{"compound": "CaMn4O8", "space_group": "P2_1/c, #14", "method": "HSE06", "theoretical direct band gap [eV]": 2.90, "ρ [g/cc]": 4.54, "ΔE vs. competing phases [meV per atom]": -8}
{"compound": "WTeS", "space_group": "P-3m1", "method": "HSE06", "theoretical direct band gap [eV]": 2.00}
{"compound": "Mg4FeO5", "space_group": "C2/m", "method": "r2SCAN+U", "theoretical direct band gap [eV]": 2.43}
{"compound": "Ta2O5 (tantala)", "space_group": "Pmmn, #59", "method": "HSE06", "theoretical direct band gap [eV]": 4.52, "theoretical E_gap with SO coupling [eV]": 3.85, "experiment": "Ta2O5 (Amm2): band gap 4.0 eV (powder, diffuse reflectance)"}
{"compound": "Ga4Al2O9", "space_group": "P-3c1, #165", "method": "HSE06", "theoretical direct band gap [eV]": 5.73, "ρ [g/cc]": 5.72, "ΔE vs. competing phases [meV per atom]": 27}
{"compound": "Ba3Co2O9", "space_group": "R-3c, #167", "method": "HSE06", "theoretical direct band gap [eV]": 1.83, "theoretical E_gap with SO coupling [eV]": 1.83}
{"compound": "Ge(SeO3)2", "space_group": "P2_1/c, #14", "method": "HSE06+D3", "theoretical direct band gap [eV]": 6.03, "ρ [g/cc]": 4.42, "ΔE vs. competing phases [meV per atom]": -40, "experiment": "band gap 5.27 eV (powder, optical diffuse reflectance), density 4.336 g/cm³ (α, monoclinic, single crystal, X-ray density from lattice parameters)"}
{"compound": "AlSiP", "space_group": "R3m, #160", "method": "HSE06", "theoretical direct band gap [eV]": 2.58}
{"compound": "ordered LiSn0.5Si0.5S2", "space_group": "I-42m, #121", "method": "r2SCANh", "theoretical direct band gap [eV]": 2.70, "theoretical E_gap with SO coupling [eV]": 2.46, "ρ [g/cc]": 3.03, "ΔE vs. competing phases [meV per atom]": 34}
{"compound": "CdAlSbTe", "space_group": "Pmn2_1, #31", "method": "HSE06", "theoretical direct band gap [eV]": 1.74}
{"compound": "Sr3AlSb3", "space_group": "Cmce, #64", "method": "HSE06", "theoretical direct band gap [eV]": 1.03, "theoretical E_gap with SO coupling [eV]": 0.83, "experiment": "band gap 0.7 eV"}
{"compound": "Cs2CdSnO4", "space_group": "I-4, #82", "method": "HSE06", "theoretical direct band gap [eV]": 3.38}
{"compound": "AgZn3GaS5", "space_group": "P1, #1", "method": "HSE06", "theoretical direct band gap [eV]": 2.86, "theoretical E_gap with SO coupling [eV]": 2.85}
{"compound": "Ba2Cu3VS6", "space_group": "C2/c, #15", "method": "HSE06", "theoretical direct band gap [eV]": 1.65}
{"compound": "HfW2O8", "space_group": "P213", "method": "HSE06", "theoretical direct band gap [eV]": 5.59, "ρ [g/cc]": 5.80, "ΔE vs. competing phases [meV per atom]": 5}
{"compound": "Sr3Lu4O9", "space_group": "R32", "method": "HSE06", "theoretical direct band gap [eV]": 4.73}
{"compound": "RbPO3 (rubidium metaphosphate)", "space_group": "Pnma, #62", "method": "HSE06", "theoretical direct band gap [eV]": 6.58, "ρ [g/cc]": 2.99, "ΔE vs. competing phases [meV per atom]": 9}
{"compound": "VSiO4", "space_group": "I4_1/amd, #141", "method": "HSE06", "theoretical direct band gap [eV]": 2.85}
{"compound": "CsFeO2", "space_group": "Fd-3m", "method": "r2SCAN+U", "theoretical direct band gap [eV]": 3.97}
{"compound": "Tl4Ca3O9", "space_group": "Cm, #8", "method": "r2SCAN0", "theoretical direct band gap [eV]": 3.22, "ρ [g/cc]": 8.20, "ΔE vs. competing phases [meV per atom]": 1}
{"compound": "CuGa3Sb2Te2", "space_group": "P-4m2, #115", "method": "HSEsol", "theoretical direct band gap [eV]": 0.68, "theoretical E_gap with SO coupling [eV]": 0.44, "ρ [g/cc]": 5.85, "ΔE vs. competing phases [meV per atom]": 9}
{"compound": "RbAlF4 (rubidium tetrafluoroaluminate)", "space_group": "P4/mbm, #127", "method": "HSE06", "theoretical direct band gap [eV]": 9.80}
{"compound": "Rb2As3", "space_group": "Fmmm, #69", "method": "HSE06", "theoretical direct band gap [eV]": 0.96, "theoretical E_gap with SO coupling [eV]": 0.95, "ρ [g/cc]": 3.60}
{"compound": "KNaEuNbO5", "space_group": "P4/nmm", "method": "HSE06", "theoretical direct band gap [eV]": 3.50}
{"compound": "Au2InGaO4", "space_group": "P-3m1", "method": "HSE06", "theoretical direct band gap [eV]": 2.75, "ρ [g/cc]": 9.98, "ΔE vs. competing phases [meV per atom]": 82}
{"compound": "ZnInAsSe", "space_group": "R3m, #160", "method": "HSE06", "theoretical direct band gap [eV]": 1.02}
{"compound": "α-MnMoO4-type CrVO4", "space_group": "C2/m", "method": "HSE06", "theoretical direct band gap [eV]": 3.68}
{"compound": "CaO3", "space_group": "Aea2, #41", "method": "HSE06", "theoretical direct band gap [eV]": 4.79, "ρ [g/cc]": 2.99, "ΔE vs. competing phases [meV per atom]": 107}
{"compound": "SrTiN2", "space_group": "P4/nmm", "method": "HSE06", "theoretical direct band gap [eV]": 1.94, "theoretical E_gap with SO coupling [eV]": 1.92, "experiment": "band gap 1.63 eV (polycrystal, optical absorption edge)"}
{"compound": "HgC4F6", "space_group": "P-1", "method": "HSE06", "theoretical direct band gap [eV]": 5.24}
{"compound": "Na3NbO4 (sodium orthoniobate)", "space_group": "C2/m, #12", "method": "HSE06", "theoretical direct band gap [eV]": 5.70, "ρ [g/cc]": 3.84, "ΔE vs. competing phases [meV per atom]": -94, "experiment": "density 3.84 g/cm³ (form A, monoclinic, X-ray density, Z = 8, X-ray powder diffraction)"}
{"compound": "BaZnOS (barium zinc oxysulfide)", "space_group": "Cmcm, #63", "method": "HSE06", "theoretical direct band gap [eV]": 3.74}